GFN1-xTB (tight binding) predicts that luzonite-type InGa3P4 (P-43m) has an average volume per atom of 23.1 Å³ per atom.
PBE predicts that La2MnO6V (P4/mmm) has an average volume per atom of 11.9 Å³ per atom.
PBE+D3(BJ) gives BiSbSe2Te (R3m) ((0001) plane strained biaxially by +0.75%) an average volume per atom of 29.1 Å³ per atom.
r2SCAN gives ordered Al0.5Ga0.5 (P4/mmm) an average volume per atom of 16.5 Å³ per atom.
PET-OMAD-S (machine-learned potential) predicts that Tl5Ga3 (C2/m) (remark: doubtful: it relaxed to a cell whose proportions differ from the given one's by over 8%) has an average volume per atom of 25.1 Å³ per atom.
MACE-MPA-0 (machine-learned potential) gives ordered Cs0.5Rb0.5Os2O6 (I-4m2) ((001) plane strained biaxially by -3%) an average volume per atom of 14.6 Å³ per atom.
PBEsol predicts that Ru2CoNiSi8 (R3m) has an average volume per atom of 13.7 Å³ per atom.
r²SCAN+rVV10 predicts that ordered AlP0.25As0.75 (Pc) has an average volume per atom of 22.1 Å³ per atom.
PET-MAD-S 1.6 (machine-learned potential) gives HfMgO6SrZr (Pmm2) an average volume per atom of 14.2 Å³ per atom.
PBE predicts that chalcopyrite AgGaS2 (I-42d) has an average volume per atom of 22.2 Å³ per atom. In experiments on it, the volume is 21.15 Å³/atom (diffraction).
PET-OMat-S+D3(BJ) (machine-learned potential) predicts that Al2Ge4O11 (P-1) (+1% [010] uniaxial strain) has an average volume per atom of 14.0 Å³ per atom.
LDA gives CdO4Sn3 (P4mm) an average volume per atom of 16.2 Å³ per atom.
rVV10 predicts that ordered W0.25Mo0.75O3 (Pm) ((001) plane strained biaxially by -1.2%) has an average volume per atom of 12.8 Å³ per atom.
SevenNet-0 (machine-learned potential) gives C5NbSi4 (I-4m2) (+0.5% [001] uniaxial strain) an average volume per atom of 11.2 Å³ per atom.
SevenNet-l3i5 (machine-learned potential) predicts that AlCuTe2 (I-42d) (-2.4% [110] uniaxial strain) has an average volume per atom of 27.7 Å³ per atom.
rigid-ion Morse (force field) gives GeSi2O6 (C2) (+1% uniaxial strain along [010]) an average volume per atom of 13.9 Å³ per atom.